Simulation summary

compound & symmetry & case & observed & method & result \\
\hline
hexagonal lutetium disilicide(11-20) surface & - & film 8.2 angstroms in thickness & - & GGA-PBEsol & electronic density of states near the Fermi level (within about 0.2 eV) 0.311 states/eV per atom \\
orthorhombic Sn$_4$Pt(110) surface & Ccce, No. 68 & film 8.4 angstroms in thickness & - & GGA-PBEsol & electronic density of states near the Fermi level (within about 0.2 eV) 0.482 states/eV per atom \\
MgDy & Pm-3m & - & ordered moment 6 μB (powder, for Dy, neutron diffraction) & LDA (VWN) & electronic density of states near the Fermi level (within about 0.2 eV) 8.510 states/eV per atom; average Fermi velocity 0.433 10⁵ m/s; spin polarization P close to the Fermi level -85.79 %; largest atomic spin magnetic moment 4.682 Bohr magnetons \\
L12 NiFe$_3$(111) surface & - & film 8.0 angstroms in thickness & - & GGA-PBEsol & electronic density of states near the Fermi level (within about 0.2 eV) 1.259 states/eV per atom; spin polarization P close to the Fermi level -25.87 %; largest atomic spin magnetic moment 2.601 Bohr magnetons \\
α-ZrSi & Pnma & (100) surface, 10.4 Å film & - & r²SCAN & electronic density of states near the Fermi level (within about 0.2 eV) 0.493 states/eV per atom \\
2H-TaS2 & P63/mmc & sheet, 1 layer & - & PBE+D3(BJ) & electronic density of states near the Fermi level (within about 0.2 eV) 0.747 states/eV per atom \\
orthorhombic VTi$_3$CN & Imm2, No. 44 & - & - & optB88-vdW & electronic density of states near the Fermi level (within about 0.2 eV) 0.543 states/eV per atom \\
orthorhombic Ni$_2$Pd$_3$PtSi$_3$ & Amm2, No. 38 & - & - & PW91 & electronic density of states near the Fermi level (within about 0.2 eV) 0.218 states/eV per atom \\